Simulation summary

[DFT-r2SCAN] CsSnAs (Pmn2_1): total magnetic moment per atom = 0.00 Bohr magnetons per atom
[DFT-r2SCAN] KSiP (P6_3mc): calculated direct gap Eg^dir = 1.79 eV
[r2SCAN+rVV10] CsYTe2 (R-3m): electron large-polaron effective mass = 0.602 mₑ, Fröhlich αe = 1.55, large-polaron binding energy Ep (electrons) = 31.5 meV, hole Fröhlich coupling constant α = 1.58, binding energy of the large hole polaron = 31.6 meV, average energy of the polar LO modes = 20 meV
[DFT-r2SCAN] Na2(NO2)(NO3) (P1): atomic volume = 13.2 Å^3/atom
[r2SCAN+rVV10] Ba4Ti3GeO12 (Amm2), non-spin-polarized: atomic volume = 12.6 Å^3/atom
[DD-r2SCANH with spin-orbit coupling] Ag2CdGeO4 (Pmn2_1): excess of the smallest direct bandgap over the fundamental bandgap at the DD-r2SCANH level = 0.03 eV
[DFT-PBEsol] TlInTe (P-3m1): E_form = -0.19 eV per atom
[G0W0@r2SCAN (with r2SCAN's spin-orbit coupling added)] Ca2RhH5 (I4mm): calculated G0W0+SOC direct band gap = 1.61 eV, calculated energy difference between the lowest direct and fundamental quasiparticle gaps (G₀W₀ including spin–orbit coupling) = 0.00 eV
[DFT-r2SCAN] TaNb2O3 (P4_2/mmc): atomic volume = 12.5 Å^3/atom
[r2SCAN, of the electrons alone, at long wavelengths] BeMoO4 (beryllium molybdate) (I-4): refractive index n = 1.587, birefringence δ = 0.001
[DFT-r2SCAN] MgHf3N4 (Pm-3m): atomic volume = 11.3 Å^3/atom
[the Wannier-Mott model (on r2SCAN's masses and permittivity)] Ag7(PO4)Te2 (R3): exciton radius in the hydrogenic Wannier-Mott model = 15.2 Å, excitonic binding energy EB from the Mott–Wannier model = 0.080 eV
[r2SCAN+rVV10] PbGa2GeS6 (P1): max. k_t² = 14.9 %, highest longitudinal piezoelectric stress constant = 0.85 C/m2
[DFT-r2SCAN] BAsO3 (P2_1): high-frequency dielectric constant = 2.79, minimum optical phonon frequency at q = 0 = 79 cm⁻¹, maximum zone-center phonon frequency with LO-TO splitting = 1493 cm⁻¹
[rev-vdW-DF2] Li4H3 (R-3m): atomic volume = 9.6 Å^3/atom
[DFT-PBE] TlGeClF2 (P2_1/m): atomic volume = 25.7 Å^3/atom
[Boltzmann equation in PET-OMat (on a structure that the potential relaxed and DFT didn't)] FeP2 (iron diphosphide) (Pnnm), temperature: 300, grain: 50: orientationally averaged κph at T = 300 K from the BTE with MLIP force constants = 69.20 W m-1 K-1, lattice contribution to the thermal conductivity at 300 K, maximum over all directions (Boltzmann transport, machine-learnt potential) = 79.20 W m-1 K-1, lattice thermal conductivity along the least conductive direction at 300 K (BTE, machine-learned potential) = 63.8 W m-1 K-1, ratio of maximum to minimum directional lattice thermal conductivity at 300 K from the Boltzmann transport equation with a machine learning interatomic potential = 1.24, orientation-averaged phonon thermal conductivity at 300 K excluding phonon-isotope scattering (BTE with MLIP force constants) = 70.90 W m-1 K-1, average phonon linewidth-to-frequency ratio at 300 K from the Boltzmann transport equation with a machine-learned interatomic potential = 0.2 %
[DFT (LDA)] YScSe2 (R-3m): dimensionless spin-fluctuation-mediated repulsion μₛ = 0.15
[PBE+U] NiMn2F6 (R3): atomic volume = 14.4 Å^3/atom
[DFT-r2SCAN] KAgSe (P4/nmm): mass density = 4.80 g/cm3, energy relative to competing phases = 19 meV/atom, atomization energy per atom = 2.89 eV per atom [measured: density = 4.84 g/cm³ (PbFCl type, X-ray density, X-ray diffraction)]
[DFT-PBE] CuBe3 (P6_3/mmc): atomic volume = 8.9 Å^3/atom
[r2SCAN+U] Li2FeIO6 (R-3): mass density = 4.86 g/cm3, energy relative to competing phases = 6 meV/atom
[optB86b-vdW] LuZrO3I (C2/m): atomic volume = 17.9 Å^3/atom
[the Bethe-Salpeter equation (on r2SCAN's bands, from G0W0's gap)] YInSiO5 (C2/c), gap: G0W0: calculated first bright exciton energy (based on the G0W0 gap) = 4.92 eV
[r2SCAN+rVV10] Cs3HoS3 (C2/m) (remark: 4f moments left out): total magnetic moment per atom = 0.00 Bohr magnetons per atom
[DFT-r2SCAN] Rb2RhInH6 (Fm-3m): E_form = -0.24 eV per atom
[DFT-r2SCAN] SrZrPt (F-43m): photon-energy span of the optically clear window above the lowest-lying plasmon mode = 0.00 eV, hyperbolic bandwidth = 0.00 eV, chroma C* = 16, CIE 1976 lightness (L*) = 74, CIELAB red–green component = 12, CIELAB b* = 11
[derived from a calculation of effective masses (r2SCAN on HSE06+D3's structure, without spin-orbit coupling)] ScSeBr (P21/m): r²SCAN mean in-plane hole mass = 2.27 mₑ
[r2SCAN+rVV10] K2S2 (potassium disulfide) (P-62m): calculated Kane energy EP of the lowest direct interband transition = 0.13 eV
[DFT-HSE06] Zn(IO3)2 (zinc iodate) (P2_1): calculated band gap Eg = 4.75 eV [measured: optical gap = 3.9 eV (at room temperature, by optical absorption)]
[r2SCAN+rVV10] In7Ta4F24 (P-1), wavelength: 633, thickness: 10: reflectivity difference ΔR between polarisations at λ = 633 nm = 54 points
[r2SCAN+D4] Li6GaAs3 (R-3c): mass density = 3.08 g/cm3